Calculated properties

Within RPBE, Bi2AlFeO6 (Cm) (in the unit cell of Bi2RuFeO6) (remark: doubtful) is found to have a density of states within about 0.2 eV of the Fermi energy of 0.117 states/eV per atom and a spin polarization P close to the Fermi level of -49.87 %.
Within GGA-PBEsol, TaNb2C3 (Cm) (on the lattice of TaNb2N3) is found to have a density of states within about 0.2 eV of the Fermi energy of 0.723 states/eV per atom.
SnSi7 (P3m1) (+1% isotropic strain within the (0001) plane) was studied in rev-vdW-DF2, where its density of states within about 0.2 eV of the Fermi energy equals 0.076 states/eV per atom.
B2 ZrRu (at 20 GPa) was studied in LDA+SOC, where its density of states within about 0.2 eV of the Fermi energy equals 0.299 states/eV per atom and its mean Fermi velocity ⟨vF⟩ equals 7.128 10⁵ m/s.
Ni2Cu3 (C2/m) (+1.5% biaxial (100) strain at constant perpendicular cell length) was studied in GGA-PBEsol (remark: doubtful), where its density of states within about 0.2 eV of the Fermi energy equals 0.744 states/eV per atom and its energy relative to the unstrained structure equals 6.104 meV/atom.
Within GGA-PBEsol, TiTa (P3m1) (at 6 GPa) is found to have a density of states within about 0.2 eV of the Fermi energy of 1.393 states/eV per atom.
Within PBE+D3(BJ), AuGaS2 (P-6m2) is found to have a density of states within about 0.2 eV of the Fermi energy of 0.286 states/eV per atom.
Ag3Ni (Pm-3m) was studied in GGA-PBE (remark: doubtful), where its density of states within about 0.2 eV of the Fermi energy equals 0.523 states/eV per atom.
NiCuAl2 (Imm2) (uniaxial strain ε = +0.5% along [001]) was studied in GGA-PBE, where its density of states within about 0.2 eV of the Fermi energy equals 0.382 states/eV per atom and its mean Fermi velocity ⟨vF⟩ equals 6.645 10⁵ m/s.
Within vdW-DF, FeCoSi4 (R-3m) (uniaxial strain ε = +1.2% along [1-100]) is found to have a density of states within about 0.2 eV of the Fermi energy of 0.646 states/eV per atom, an energy relative to the unstrained structure of 0.632 meV/atom and a uniaxial normal stress (compression negative) of 1.254 GPa.
TaNb3As2P2 (Pmm2) (-3.6% biaxial strain in the (001) plane, other dimensions held) was studied in r²SCAN (remark: doubtful), where its density of states within about 0.2 eV of the Fermi energy equals 0.108 states/eV per atom.
GaAlNAs (Pmm2) was studied in rSCAN, where its density of states within about 0.2 eV of the Fermi energy equals 0.088 states/eV per atom.
TaWSSe3 (P3m1) (-3.6% biaxial strain in the (11-20) plane) was studied in r²SCAN+rVV10, where its density of states within about 0.2 eV of the Fermi energy equals 0.392 states/eV per atom.
Within RPBE+SOC, MoNi2Si6 (P-3m1) (at 5 GPa) is found to have a density of states within about 0.2 eV of the Fermi energy of 0.279 states/eV per atom.
Within optB88-vdW, Zr3TiN4 (R-3m) is found to have a density of states within about 0.2 eV of the Fermi energy of 0.335 states/eV per atom.
TaTi3Si4 (Pmmm) (+1% isotropic strain within the (100) plane) was studied in GGA-PBE, where its density of states within about 0.2 eV of the Fermi energy equals 0.628 states/eV per atom, its energy relative to the unstrained structure equals 1.784 meV/atom and its half-trace of the in-plane stress tensor (compression negative) equals 2.016 GPa.
Within GGA-PBEsol, rock salt hafnium(III) nitride is found to have a density of states within about 0.2 eV of the Fermi energy of 0.298 states/eV per atom, a mean Fermi velocity ⟨vF⟩ of 11.06 10⁵ m/s, a modulus of rigidity (Hill average) of 172.6 GPa, a Hill Young's modulus EH of 433.0 GPa, a c11 of 656.1 GPa and a c12 of 112.3 GPa. In the lab, it shows a shear modulus of 202 GPa (cubic), a Young's modulus of 464 GPa (NaCl type), a C11 of 679 GPa (295 K, neutron scattering) and a C12 of 119 GPa (295 K, neutron scattering).
Within r²SCAN, L12 LuAl3 (Pm-3m) (+2% biaxial (001) strain at constant perpendicular cell length) is found to have a density of states within about 0.2 eV of the Fermi energy of 0.333 states/eV per atom, an energy relative to the unstrained structure of 9.334 meV/atom and a half-trace of the in-plane stress tensor (compression negative) of 3.903 GPa.
HfTa2ZrSi4 (Pmm2) was studied in WC, where its density of states within about 0.2 eV of the Fermi energy equals 0.467 states/eV per atom.
Au2In (P63/mmc) (in the unit cell of Cu2In) was studied in r²SCAN, where its density of states within about 0.2 eV of the Fermi energy equals 0.147 states/eV per atom.
TaGeSi (I4mm) was studied in r²SCAN, where its density of states within about 0.2 eV of the Fermi energy equals 0.260 states/eV per atom.
Within PBE+D4, LuTl3 (Pm-3m) (remark: doubtful) is found to have a density of states within about 0.2 eV of the Fermi energy of 0.495 states/eV per atom.
Within r²SCAN, VPtSi (F-43m) is found to have a density of states within about 0.2 eV of the Fermi energy of 0.616 states/eV per atom, a mean Fermi velocity ⟨vF⟩ of 1.849 10⁵ m/s, a spin polarization P close to the Fermi level of 100 % and a largest atomic spin magnetic moment of 1.107 μ_B.
Within GGA-PBE, Ta5WN3 (Cm) is found to have a density of states within about 0.2 eV of the Fermi energy of 0.462 states/eV per atom.